Computed values

With HSE06, we obtain for BeZnSi2P4 (I-4, tetragonal) a hole Fermi surface complexity factor (HSE06) of 2.5, a minimum effective mass of holes over all directions at the HSE06 level of 0.52 m₀, a HSE06 hole effective mass along the heaviest direction of 0.54 m₀, a minimum vertical separation between the two highest valence bands near the VBM (HSE06) of 0.02 eV, an assured hole complexity factor calculated with the HSE06 hybrid functional of 2.5 and an assured hole density-of-states effective mass (HSE06) of 0.96 m₀. With Boltzmann equation in r2SCAN, we obtain for AgCuInGaTe4 (I-4, tetragonal) a fractional contribution of intermode tunnelling to κ_ph at T = 300 K from the phonon Boltzmann equation in r2SCAN of 2.31 %, a κ_L,max/κ_L,min at 300 K (r2SCAN, BTE) of 1.07, a κ_lat along the lowest-conductivity axis (T = 300 K, BTE, r²SCAN) of 3.47 W/(m K), an average phonon linewidth-to-frequency ratio at 300 K from the Boltzmann transport equation with r2SCAN of 2.11 % and a lattice thermal conductivity (κ_xx + κ_yy + κ_zz)/3 at 300 K (r2SCAN, BTE) of 3.64 W/(m K). With r²SCAN, we obtain for Si2BAs (I-42d) a V/N of 16.2 Å³/atom. Calculations on Ca3IrO6 (P21/c, monoclinic) with r²SCAN yield a ΔE_f of -2.36 eV/atom. With r²SCAN, we obtain for the (107) surface of Ti2V2Ni (I4/mmm) (no spin) an electron work function of 4.26 eV. With r²SCAN, we obtain for the (101) surface of C4N6 (Cmce) a surface energy γ of 0.07 J m⁻². With G₀W₀@r2SCAN, before the exciton, we obtain for Zn2GeSe4 (I-42m, tetragonal) a calculated G0W0 band gap without excitonic effects of 2.89 eV. Calculations on Rb2Se3 (Cmc21) with optB86b-vdW yield a V/N of 32.6 Å³/atom. Measurements on it find a volume of 34.02 Å³/atom (diffraction). Calculations on Cu2AlBS4 (I-4, tetragonal) with a learned potential, quasi-harmonic to first order, on a structure that the potential relaxed and DFT didn't yield an average linear thermal expansion coefficient at 300 K (machine-learning potential) of 8.2 ppm/°C, a mean linear thermal expansion coefficient from 300 to 1000 K predicted by a machine-learning potential of 9.5 ppm/°C, an average Grüneisen parameter at 300 K from a machine-learning potential of 1.19, a thermal pressure coefficient αK_T at 300 K (MLIP) of 2.48 MPa/K, a lattice thermal expansion coefficient (1/a)(da/dT) at 300 K with an ML potential of 12.8 ppm/°C and a coefficient of thermal expansion in the b direction at 300 K calculated with a machine learning interatomic potential of 12.8 ppm/°C. Calculations on a (221) slab of CClF3 (Cmc21, orthorhombic) with r2SCAN+rVV10 yield a surface energy γ of 0.10 J m⁻². Calculations on a (211) slab of PbPr2S4 (I-42d, tetragonal) with r2SCAN+rVV10 yield a surface energy γ of 0.83 J m⁻². Calculations on GdAgTe2 (P-421m) (temperature: 300) with Boltzmann equation in r2SCAN+rVV10 (remark: without scattering by spins) yield a r²SCAN+rVV10 κ_l,avg at T = 300 K of 1.15 W/(m K), a κ_lat along the lowest-conductivity axis (T = 300 K, BTE, r²SCAN) of 1.14 W/(m K) and a κ_L,max/κ_L,min at 300 K (r2SCAN, BTE) of 1.01.